ordered Sn0.25Si0.75O2 (space group C2), biaxially strained by +4.5% in the (001) plane by PBEsol (remark: doubtful: the cells may differ in a second way, such as a distortion that only some of them made, so their differences needn't come from the stated change) => static dielectric constant ε_0 4.5
Li2TiF6 (space group P4_2/mnm), external pressure of 9 GPa by PBEsol => static dielectric constant ε_0 7.2
SnMg2F6 (space group P-62m), -0.5% [0001] uniaxial strain by PBEsol => static dielectric constant ε_0 13.0
MgCd3SeTe3 (space group Cm) by PBEsol (remark: doubtful) => static dielectric constant ε_0 10.5
GaP (space group R-3m), sheared by +1.5% between the [11-20] and [1-100] axes by PBEsol (remark: doubtful) => static dielectric constant ε_0 13.8; vs experiment: unstrained GaP (zincblende, F-43m): static permittivity 11.1 (300 K)
Mg2SnSiN4 (space group I-4), -2% [001] uniaxial strain by PBEsol => static dielectric constant ε_0 9.5
RbYbSe2 (space group P6_3/mmc) by PBEsol => static dielectric constant ε_0 12.3
SrCaMgH6 (space group P3m1) by PBEsol => static dielectric constant ε_0 37.0
ordered Sr0.75Ca0.25Se (space group Pm-3m), sheared by +1.12% between the [110] and [001] axes by PBEsol => static dielectric constant ε_0 12.8
rock-salt KBr (space group Fm-3m) by PBEsol => static dielectric constant ε_0 5.3; vs experiment: static permittivity 4.8
H8NC3Cl (space group P2_1/c), +2.4% [010] uniaxial strain by r²SCAN => static dielectric constant ε_0 4.1
Si2CO6 (space group C2), +1.5% biaxial strain in the (001) plane by PBEsol => static dielectric constant ε_0 5.6
Lu3NbO7 (space group Pnma) by PBEsol => static dielectric constant ε_0 25.7
RaBi2O6 (space group P-31m) by PBEsol => static dielectric constant ε_0 12.1
BaMoO4 (space group I4_1/amd) by PBEsol => static dielectric constant ε_0 7.6; vs experiment: BaMoO4 (I41/a): static permittivity 9.3 (ceramic, microwave frequency)
UCdO4 (space group R-3m), +3% biaxial strain in the (0001) plane by PBEsol => static dielectric constant ε_0 25.1
NaScS2 (space group R-3m), -3% [11-20] uniaxial strain by PBEsol => static dielectric constant ε_0 15.3
Ga2AlPAs2 (space group Imm2), biaxially strained by -2% in the (010) plane by PBEsol (remark: doubtful) => static dielectric constant ε_0 13.2
UH2O4 (space group Cmce) by r²SCAN => static dielectric constant ε_0 9.4
KNbS2 (space group P-6m2) by PBEsol => static dielectric constant ε_0 11.9
InSiGe2C3N (space group Pm) by r2SCAN+D3(BJ)-ATM => static dielectric constant ε_0 10.9
C4H12I4N2 (space group P-1), external pressure of 4 GPa by PBEsol => static dielectric constant ε_0 9.6
LuTa3O9 (space group Pnma) by PBEsol => static dielectric constant ε_0 38.8
Li3N (space group P6/mmm), biaxially strained by +2% in the (0001) plane by r²SCAN => static dielectric constant ε_0 10.5; vs experiment: unstrained Li3N (P6/mmm): static permittivity 10.5 (in the basal plane, infrared reflectivity)